DFT (PBE) predicts that alpha-cadmium sulphate(100) surface (13.0 Å thick film) has a calculated minimum vertical band gap of 3.440 eV.
PBE+D3 predicts that a film, in (110) orientation, of Bi1 Ca2 P1 Sr1 (thickness: approx. 9 Å, indexing: ordered cell, substitution: Sb for outermost Bi) has a calculated minimum vertical band gap of 0.780 eV.
HSE06 hybrid DFT predicts that trigonal C6 Ge5 Si1(10-10) surface [P31m] (9.5 Å thick film) has a calculated minimum vertical band gap of 1.216 eV.
Experiment gives AlN (F-43m) a smallest direct gap of 5.93 eV (film, spectroscopic ellipsometry). HSE06 hybrid DFT gives cubic aluminum nitride(110) surface [F-43m] (7.8 Å thick film) a calculated minimum vertical band gap of 3.894 eV.
HSE03 gives TiSnO4 [I-4m2] a calculated minimum vertical band gap of 3.984 eV.
r2SCAN+rVV10 gives a two-dimensional (2D) nanosheet of monoclinic Hf4 S5 Se3 [Cm] (2 monolayers) a calculated minimum vertical band gap of 0.942 eV.
Experiment gives BP (F-43m) a smallest direct gap of 4.25 eV (film, photo- and electroreflectance). r2SCAN meta-GGA gives zinc-blende boron phosphide(110) surface (14.4 Å thick film) a calculated minimum vertical band gap of 1.645 eV.
In the lab, Al0.5In0.5N (alloy, wurtzite, P63mc) shows an optical gap of 2.56 eV (film, sputtered on sapphire, degenerate n-type 10^20-10^21 cm-3, Burstein-Moss shifted). r2SCAN meta-GGA gives the (010) surface of InAlN2 [Pna21] (10.0 Å film) a calculated minimum vertical band gap of 1.685 eV.
PBE+D4 gives the (100) surface of Cd3F2Br4 [I4/mmm] (12.2 Å film) a calculated minimum vertical band gap of 1.790 eV.
HSE06@PBE gives tetragonal Al1 As2 Ga2 Sb1(100) surface [I-4m2] (4.2 Å thick film) a calculated minimum vertical band gap of 1.626 eV.
HSE06 hybrid DFT predicts that a two-dimensional (2D) nanosheet of rhombohedral Ge1 S1 Sb2 Te3 [R3m] (1-layer-thick film) has a calculated minimum vertical band gap of 0.477 eV.
As measured, Cu1 S3 Ta1 (Pnma) has an optical gap of 1.0 eV (roughly, at an unstated temperature, by diffuse reflectance, on a powder). HSE06 hybrid DFT gives orthorhombic Cu1 S3 Ta1(001) surface [Pnma] (17.5 Å thick film) a calculated minimum vertical band gap of 1.209 eV.
As measured, Mg1 O2 Zn1 (alloy, P63mc) has a band gap of 4.5 eV (film). PBE0@PBE predicts that tetragonal Mg1 O2 Zn1(110) surface [P4/mmm] (4.3 Å thick film) has a calculated minimum vertical band gap of 4.716 eV.
DFT-LDA gives a two-dimensional (2D) nanosheet of monoclinic Hf3 Se8 Zr1 [C2/m] (2 monolayers) a calculated minimum vertical band gap of 0.418 eV.
DFT (PBEsol) gives monoclinic Ge1 Sn1 Te2(11-20) surface [C2/m] (8.6 Å thick film) a calculated minimum vertical band gap of 0.466 eV.
In experiments on bulk TiO2 (rutile, P42/mnm), the smallest direct gap is 3.2 eV. GLLB-SC predicts that rutile titanium dioxide(001) surface (8.9 Å thick film) has a calculated minimum vertical band gap of 4.549 eV.